Al₂O₃ (aluminium oxide) (space group R3m), uniaxial [0001] strain of +2.4%, laterally clamped | DFT (PBEsol) | electron effective mass m* 0.36 m₀
PX-phase lead titanium oxide, (001)-plane biaxial strain: +0.75% | DFT (PBE) | mean atomic volume 15 Å³/atom [experiment: unstrained PbTiO3 (I4/m): volume = 14.65 Å³/atom (293 K, diffraction)]
Cs₂CuAlI₆ (space group Fm3̄m) | DFT (PBEsol) (remark: doubtful: it includes the strain energy of another functional's geometry) | ΔHf -1.0 eV per atom
ordered AlSe₀.₅S₀.₅ (space group P6̄m2) | PBE+D3(BJ) | mean atomic volume 23 Å³/atom